Computed values

When Ta5NbN10 [Amm2] is calculated with HSE06, the calculated E_gap is 2.17 eV.

We ran LDA on rock-salt AgCl [Fm-3m] and found that its volume is 19.2 Å^3/atom. When it is measured, the volume is 21.33 Å³/atom (diffraction).

When Mo2NbTa3 [P4/mmm] is calculated with PBEsol (remark: without LO-TO splitting), the highest-frequency Γ mode without LO–TO splitting is 224 cm^-1.

When SnHf2 [Cmmm] (+2% biaxial strain in the (100) plane) is calculated with r2SCAN (remark: without LO-TO splitting), the highest-frequency Γ mode without LO–TO splitting is 172 cm^-1.

We ran PBEsol0 on IrKCs2O6 [Fm-3m] and found that its calculated E_gap is 2.20 eV.

We ran r2SCANh on CaGeO3 [Cmcm] and found that its calculated direct band gap is 4.371 eV.

When TiRuNi2 [P4/mmm] is calculated with LAK, the DOS near EF (about ±0.2 eV) is 1.135 states/eV per atom and the average vF is 2.376 10⁵ m/s.

When Cd2BeO3 [Imm2] (on the lattice of BeMg2O3) is calculated with r2SCAN (remark: doubtful), the low-frequency dielectric constant is 8.0.